Formula  Symmetry  Theory  Remark  Result  measured
Ca2RhO4  Cmmm, no. 65  DFT (r2SCAN)  -  net magnetic moment μ 0.00 μB/atom  -
CsTlPb2Cl6  Amm2  hybrid DFT (HSE06)  -  theoretical Eg 3.21 eV  -
CsCu2AtCl2  P21/m, no. 11  r²SCAN+rVV10  -  hole mass 4° off the c-axis 4.9 m_0; m*h,b 5.2 m_0; valence-band hole effective mass at an angle of 4° to the reciprocal axis a* 17 m_0  -
C8H9NO6  P-1, no. 2  r²SCAN+rVV10  -  mean C Bader volume 8.0 Å³; mean H Bader volume 4.0 Å³; mean O Bader volume 16.2 Å³; mean N Bader volume 13.8 Å³  -
Ba2CaWN4  Pmmn  DFT (r2SCAN)  -  average volume per atom 19.4 Å3/atom  Ba2CaWN4 (Fddd): volume = 18.27 Å³/atom (293 K, diffraction)
A-site-ordered perovskite TbCu3Fe4O12  -  r²SCAN+U  -  O 2p orbital occupancy per atom 5.0; barycentre of the filled part of the O 2p band referenced to the valence band edge Ev -3.02 eV  -
ZrGe2  Cmcm, no. 63  DFT (r2SCAN)  metallic, and in good metals electrons carry most of the heat  electronic thermal conductivity LσT at 300 K (Wiedemann–Franz) 27 W/m·K; Pugh's ductility index (B/G) 1.49; longitudinal acoustic velocity 5.56 km s⁻¹; shear wave velocity 3.31 km s⁻¹; average sound speed v_avg 3.67 km s⁻¹; Debye temperature θD 415 K; theoretical minimum κL 0.98 W/m·K  -
C13H17BO3  P-1  r²SCAN+rVV10  -  electron effective mass 18.00 m_0  -
Y6Pt2S  P21/c, no. 14  DFT (r2SCAN)  -  principal component of the electric field gradient at the sulfur site -1.04 ×10²¹ V/m²; sulfur electric field gradient (EFG) asymmetry parameter 0.76; S NQCC (absolute value) 1.75 MHz; highest-frequency S NQR line 0.956 MHz  -
SrCa2Ag6  P6/mmm, no. 191  DFT (r2SCAN)  -  (ρλ)_max (worst transport axis) 22.1 ×10⁻¹⁶ Ω m²  -
ordered Cs1.5Rb0.5CdH4  P-3m1, no. 164  hybrid DFT (HSE06)  -  theoretical Eg 4.52 eV  -
Ba2Cu2Te2S  C2/m, no. 12  r²SCAN+rVV10  -  enthalpy of formation -1.31 eV per atom  -